Computed values

| formula | space group | case | method | remark | result | measured |
|---|---|---|---|---|---|---|
| Rb4F2BrCl | P4/m | - | PBE | - | conduction-band effective mass 0.43 m₀ | - |
| C₅Hf₆(110) | C2/m | 14.1-Å-thick slab | r2SCAN | doubtful: it includes the strain energy of another functional's geometry | E_surf 2.9 J/m² | - |
| Rb3InS3 | C2/m | Pb substituting for In, 1 in 4 | PBEsol | - | length of lattice vector a 8.914 Å; unit cell dimension b 13.64 Å; unit cell dimension c 7.899 Å; mean distance between the dopant and its 4 nearest neighbours 2.642 Å; relative change in volume per atom 1.889 % | - |
| SSe₂Sn₂Te | Pm | two-dimensional crystal, 1-layer | r2SCAN+D3(BJ) | doubtful | E_vac − E_VBM 5.7 eV | - |
| AlAs₃Ga₂In₃P₃ | P31m | neutral P-on-As antisite defect (next to 1 Al and 3 In), periodic cell with 36 atoms | PBE | - | average outward relaxation of the first-neighbor shell around the defect -0.064 Å; displacement d_max of the most displaced host atom 0.078 Å | - |
| InGa4AlN6 | P3m1 | neutral Ga vacancy (site 2 of 4), 36-atom cell | PBE | - | average outward relaxation of the first-neighbor shell around the defect 0.252 Å; displacement d_max of the most displaced host atom 0.264 Å | - |
| FePd | R-3m | (10-10) surface, 5.5 Å film | MEAM (force field) | - | E_surf 2.0 J/m² | - |
| GaSe₈Ta₄ | F4̄3m | neutral Ga-on-Se antisite defect (3-fold site), 26-atom supercell, referenced to the pure elements | SevenNet-l3i5 (machine-learned potential) | - | formation energy E_f 1.9 eV | - |
| CGe₂Si₃ | Cm | N substitutional on C (site 1 of 2), site fraction 1/6 | r2SCAN | - | length of lattice vector a 13.56 Å; unit cell dimension b 3.682 Å; unit cell dimension c 8.528 Å; mean distance between the dopant and its 4 nearest neighbours 2.124 Å; relative change in volume per atom 0.746 % | - |
| S₆SnTaZr | Cm | two-dimensional crystal, 2 ML | LDA | - | work function 5.9 eV | - |
| monoclinic C₅Nb₆(110) | - | 13.5-Å-thick slab | PBEsol | - | mean nearest-neighbor separation 2.095 Å; slab thickness d between the centres of the outermost atoms 12.47 Å; minimum nearest-neighbour distance 2.017 Å | - |
| Ga₃GdO₆ | R3 | - | MACE-MPA-0+D3(BJ) (machine-learned potential) | - | bulk modulus K 164 GPa | - |
| H₂NaO₂Rb | Pm | P substitutional on O (5-fold site), at a (001) biaxial strain of +1% (ordered structure's axes), site fraction 1/12 | HSE06 | - | theoretical occupied-unoccupied gap 1.698 eV; net μ_spin per cell 1 μ_B; largest on-site spin moment 0.084 μ_B | - |
| norsethite BaC₂MgO₆ | R3̄m | - | PBEsol | - | mean atomic volume 12 Å3/atom | volume 12.21 Å³/atom (diffraction) |
| ordered W₀.₅Mo₀.₅Te₂ | Pmmn | two-dimensional crystal, 1-layer | HSE06@PBE | - | E_vac − E_VBM 4.9 eV | - |
| Hf2Zr2TiWN6 | C2 | - | PBE | - | electronic DOS in a window of about ±0.4 eV centered on the Fermi energy 0.377 states/eV per atom; ΔH_mix relative to HfZrTiN₃ (Imm2) and HfZrWN₃ (Imm2) -10.14 meV atom⁻¹ | - |
| ordered GeSe₀.₅Te₀.₅(010) | Cm | 10.1-Å-thick slab | LDA | doubtful: it includes the strain energy of another functional's geometry | E_surf 0.5 J/m² | - |
| NY | F4̄3m | neutral Y vacancy, periodic cell with 32 atoms | PBE | - | average outward relaxation of the first-neighbor shell around the defect 0.434 Å; displacement d_max of the most displaced host atom 0.434 Å | - |
| In6P3SbAs2 | P31m | - | PBEsol | - | length of lattice vector a 7.396 Å; unit cell dimension c 7.031 Å | - |
| ordered In₀.₅Ga₀.₅Te | P6₃mc | two-dimensional crystal, 3 ML | LDA | doubtful | E_vac − E_VBM 4.9 eV | - |
| Cd₂Ni₃Sn₂ | C2/m | - | PBE | - | mean atomic volume 18 Å3/atom | - |
| ordered K₀.₅Na₀.₅Au(110) | P4/mmm | 8.0-Å-thick slab | RPBE | - | work function 2.9 eV | - |
| ordered KCl₀.₆Br₀.₄ | C2/m | - | PBE | - | bulk modulus K 16 GPa | - |
| MgZn2S2Se | P3m1 | - | PW91 | - | conduction-band effective mass 0.17 m₀ | - |